Calculated properties

ordered BaPdSi0.5Ge2.5 in Amm2, sheared by +1.2% between the [010] and [100] axes; r2SCAN meta-GGA (remark: without LO-TO splitting); highest-frequency Γ mode without LO–TO splitting 269 cm^-1
In5N3P2 in R3m; PET-MAD-S 1.6 (machine-learned potential) (remark: without LO-TO splitting); highest-frequency Γ mode without LO–TO splitting 561 cm^-1
TiAlO3 in R-3, +0.5% biaxial strain parallel to (0001); MACE-MPA-0 (machine-learned potential) (remark: without LO-TO splitting); highest-frequency Γ mode without LO–TO splitting 685 cm^-1
Ba3Ti2O6 in I4/mmm; MACE-MPA-0 (machine-learned potential) (remark: without LO-TO splitting); highest-frequency Γ mode without LO–TO splitting 481 cm^-1
ordered Zr0.75Ti0.25S2 in R-3m; r²SCAN+D3(BJ) (remark: without LO-TO splitting); highest-frequency Γ mode without LO–TO splitting 340 cm^-1
normal spinel Zn2SnO4; DFT (PBEsol) (remark: without LO-TO splitting); highest-frequency Γ mode without LO–TO splitting 670 cm^-1; vs expt.: highest zone-centre phonon 667 cm⁻¹ (inverse spinel, ceramic, 300 K, Raman spectroscopy)
MgAl2B2O7 in R32; DFT (PBEsol) (remark: without LO-TO splitting); highest-frequency Γ mode without LO–TO splitting 1277 cm^-1
VF5 in P4/n, 6 GPa; SevenNet-l3i5+D3(BJ) (machine-learned potential) (remark: without LO-TO splitting); highest-frequency Γ mode without LO–TO splitting 788 cm^-1
Cd3MgS2Se2 in P3m1; DFT (PBEsol) (remark: without LO-TO splitting); highest-frequency Γ mode without LO–TO splitting 304 cm^-1
TiOs2Pb in Fm-3m; DFT (PBEsol) (remark: without LO-TO splitting); highest-frequency Γ mode without LO–TO splitting 191 cm^-1
Hf5ZrO6 in P-6, sheared by +1.5% between the [1-100] and [0001] axes; SevenNet-0 (machine-learned potential) (remark: without LO-TO splitting); highest-frequency Γ mode without LO–TO splitting 598 cm^-1
Ba3Ca2Bi2O2 in P-4m2; DFT (PBEsol) (remark: without LO-TO splitting); highest-frequency Γ mode without LO–TO splitting 364 cm^-1
BaMg2O3 in Immm, +0.8% biaxial strain parallel to (100); r2SCAN meta-GGA (remark: without LO-TO splitting); highest-frequency Γ mode without LO–TO splitting 519 cm^-1
ordered Rb0.5Na0.5LiTe in P4mm; DFT (PBEsol) (remark: without LO-TO splitting); highest-frequency Γ mode without LO–TO splitting 349 cm^-1
SrGa2Ge2 in P-3m1; DFT (PBEsol) (remark: without LO-TO splitting); highest-frequency Γ mode without LO–TO splitting 223 cm^-1
Zn6SnO8 in Fm-3m; PET-OMAD-S (machine-learned potential) (remark: without LO-TO splitting); highest-frequency Γ mode without LO–TO splitting 571 cm^-1
YNiB2 in Amm2, at 4 GPa; DFT (PBEsol) (remark: without LO-TO splitting); highest-frequency Γ mode without LO–TO splitting 1030 cm^-1
CdMg4O5 in I-4m2, +2.25% shear strain between [001] and [100]; DFT (PBEsol) (remark: without LO-TO splitting); highest-frequency Γ mode without LO–TO splitting 634 cm^-1
D022 Pd3In, -1% biaxial strain parallel to (110); DFT (PBEsol) (remark: without LO-TO splitting); highest-frequency Γ mode without LO–TO splitting 212 cm^-1
BaZn2GaSi in I4mm; r2SCAN meta-GGA (remark: without LO-TO splitting); highest-frequency Γ mode without LO–TO splitting 266 cm^-1
Ti2WNi in Fm-3m, +1.5% strain along [001], no Poisson relaxation; DFT (PBEsol) (remark: without LO-TO splitting); highest-frequency Γ mode without LO–TO splitting 278 cm^-1
ordered In0.8Ga0.2P0.6Sb0.4 in R3m, +0.8% biaxial strain parallel to (11-20); r2SCAN meta-GGA (remark: without LO-TO splitting); highest-frequency Γ mode without LO–TO splitting 316 cm^-1
ordered CaHf0.5Zr0.5Sb0.5P1.5 in Pm, biaxially strained by +1% in the (001) plane, cell otherwise fixed; r2SCAN meta-GGA (remark: without LO-TO splitting); highest-frequency Γ mode without LO–TO splitting 307 cm^-1
TaTi2Mo3Al2 in C2; DFT (PBEsol) (remark: without LO-TO splitting); highest-frequency Γ mode without LO–TO splitting 337 cm^-1